Simulation summary

| Formula | Space group | Case | lab value | Theory | Remark | Ionization energy [eV] |
|---|---|---|---|---|---|---|
| dimagnesium plumbide | - | (110)-oriented film, t ≈ 10 Å, outermost Pb atoms replaced with Sn | - | HSE03 | - | 3.70 |
| β-gallium monoselenide | - | isolated sheet, 2 monolayers | GaSe (P-6m2): ionisation energy 5.4 eV (ultraviolet photoemission in ultrahigh vacuum) | PBEsol+D3(BJ) | - | 5.45 |
| orthorhombic Ga2PAs | Pmn21, orthorhombic | (1 0 0) surface, film thickness 7.9 Å | - | GGA-PBEsol | - | 5.15 |
| m-zirconium(IV) oxide | - | (0 0 1) surface, film thickness 7.8 Å | - | GGA-PBE | - | 7.09 |
| WRuO4 | P-421m | (100) surface, 4.8 Å film | - | GGA-PBE | - | 5.10 |
| tungsten(IV) sulfide | - | isolated sheet | - | GGA-PBE | - | 5.66 |
| NaKCl2 | R-3m | (11-20) surface, 8.5 Å film | - | LDA | - | 6.28 |
| monoclinic BiInTe3 | C2/m, monoclinic | isolated sheet, 2 monolayers | - | PBEsol+D3(BJ) | doubtful: the cells may differ in a second way, such as a distortion that only some of them made, so their differences needn't come from the stated change | 5.24 |
| corundum-type dirhodium trioxide | - | (0001) surface, film thickness 9.2 Å | - | r²SCAN | - | 5.16 |
| rock-salt lead monoselenide | Fm-3m, cubic | (1 1 0) surface, film thickness 4.4 Å | - | GGA-PBE | - | 4.72 |
| tetragonal Pb2SSe | P4/nmm, tetragonal | (1 0 0) surface, film thickness 6.4 Å | - | LDA | - | 4.60 |
| alpha-cristobalite silicon(IV) oxide | P41212, tetragonal | (0 0 1) surface, film thickness 8.9 Å | SiO2 (amorphous): ionisation energy 9.4 eV | HSE | - | 9.38 |
| TaNbWS6 | Cm | sheet, 1 layer | - | PBE+D3(BJ) | - | 5.83 |
| monoclinic Sn2STe | Cm, monoclinic | (0 1 0) surface, film thickness 6.4 Å | - | GGA-PBEsol | - | 4.31 |
| monoclinic hafnium zirconate | P21/m, monoclinic | (0 1 0) surface, film thickness 7.2 Å | - | GGA-PBE | - | 5.94 |
| 2H-WTe2 | P63/mmc | sheet, 4 layers | - | rev-vdW-DF2 | - | 4.88 |
| zinc-blende CdTe | F-43m | (110) surface, 11.3 Å film | ionisation energy 5.78 eV ((110) face, photothreshold) | HSE06@PBE | - | 5.60 |
| B1 aluminium nitride | - | (1 1 0) surface, film thickness 11.5 Å | AlN (P63mc): ionisation energy 9.5 eV (air-exposed epitaxial film, unchanged after sputter and anneal, synchrotron ARUPS) | PBE+D4 | - | 4.53 |
| Ga3AlAs4 | P3m1 | (11-20) surface, 10.0 Å film | - | rev-vdW-DF2 | - | 5.34 |
| germanium(II) sulfide | - | Pb_Ge in a sheet, 1/16 substitution | - | GGA-PBE | doubtful | 5.08 |
| MoSeTe | P3m1 | sheet, 1 layer | - | PW91 | doubtful | 5.44 |
| monoclinic Al5PAs3Sb | Cm, monoclinic | (0 1 0) surface, film thickness 4.1 Å | - | r2SCAN+D3(BJ) | - | 5.89 |
| MgCdSTe | R3m | (11-20) surface, 8.6 Å film | - | r²SCAN | - | 6.07 |
| rhombohedral Cd5S2SeTe2 | R3m, rhombohedral | (11-20) surface, film thickness 4.3 Å | - | GGA-PBE | - | 5.45 |